Calculations on Al1 Hf2 K1 O6 (Amm2) with SevenNet-0 (machine-learned potential) yield a volume per atom of 14.1 Å^3/atom.
With r2SCAN meta-GGA, we obtain for NiAl (R-3m) (+1.6% biaxial strain in the (0001) plane) a DOS within ~0.2 eV of E_F of 0.371 states/eV per atom, an average Fermi velocity of 6.764 10⁵ m/s, a total energy per atom referenced to zero strain of 5.842 meV atom⁻¹ and a mean in-plane stress (negative in compression) of 4.669 GPa.
With DFT (PBEsol), we obtain for ordered Ga₀.₂₅Al₀.₇₅N (P3m1) (-1% biaxial strain in the (0001) plane) a total energy per atom referenced to zero strain of 3.175 meV atom⁻¹ and a mean in-plane stress (negative in compression) of -4.686 GPa.
With PET-OMat-S (machine-learned potential), we obtain for L12 Cu₃Ag (-1% biaxial strain in the (001) plane) a lowest zone-centre optic mode frequency (negative when imaginary) of 116.0 1/cm.
With r2SCAN+rVV10, we obtain for H4 Pb1 (Cmcm) (remark: doubtful: it includes the strain energy of another functional's geometry) a heat of formation of 0.17 eV per atom.
With DFT (PBEsol), we obtain for η-Cu₂In (at 2.5 GPa) a volume per atom of 14.4 Å^3/atom.
Calculations on In2TeSe (R3m) with PBE+D3 yield a lowest zone-centre optic mode frequency (negative when imaginary) of 35.13 1/cm.
Calculations on InGaAl2O6 (R3) with revPBE+D3(BJ) yield a calculated smallest direct gap of 3.191 eV.
With DFT (PBEsol), we obtain for Ni6 Se2 Si1 (I4mm) a volume per atom of 12.6 Å^3/atom.
Calculations on Ge1 Ni3 Si3 W1 (Pm) with MACE-MPA-0 (machine-learned potential) (remark: doubtful: it relaxed to a cell whose proportions differ from the given one's by over 8%) yield a Hill shear modulus of 72.51 GPa, an E_Hill of 189.9 GPa, a ν_H of 0.309, a longitudinal sound velocity v_l (polycrystalline) of 5.705 km/s, a transverse acoustic velocity v_T in polycrystalline form of 2.997 km/s and an elastic-constant Debye temperature T_D of 421.3 K.
Calculations on Al1 V1 (P6̄m2) (+4.5% biaxial strain in the (0001) plane) with DFT (PBEsol) yield a lowest zone-centre optic mode frequency (negative when imaginary) of 202.6 1/cm.
With non-SCC DFTB (tight binding), we obtain for silica (Pna2₁) a volume per atom of 13.9 Å^3/atom. Experimentally, SiO2 (P3221) has a volume of 12.55 Å³/atom (diffraction).
Calculations on Al2 Ga1 Sb3 (Imm2) with DFT-LDA yield a volume per atom of 28.6 Å^3/atom.
Calculations on Si8 Ti3 W4 Zr1 (Pm) (-1.5% uniaxial strain along [100]) with DFT (PBE) yield a volume per atom of 14.9 Å^3/atom.
Calculations on LuBi2FeO6 (R-3) (at 20 GPa) with BLYP yield a DOS within ~0.2 eV of E_F of 0.402 states/eV per atom, a spin polarization near the Fermi level of -99.79 % and a maximum site-projected spin moment of 0.887 μ_B.
With r2SCAN meta-GGA, we obtain for Co1 Si1 V1 (F4̄3m) (+2% biaxial strain in the (001) plane) a crystallographic density D_x of 5.735 g/cm^3, a mean nearest-neighbor separation of 2.350 angstrom, a minimum distance from Si to its nearest neighbors of 2.350 angstrom, a longest Si bond length in the first coordination shell of 2.350 angstrom and an out-of-plane strain normal to (001) of -1.425 %.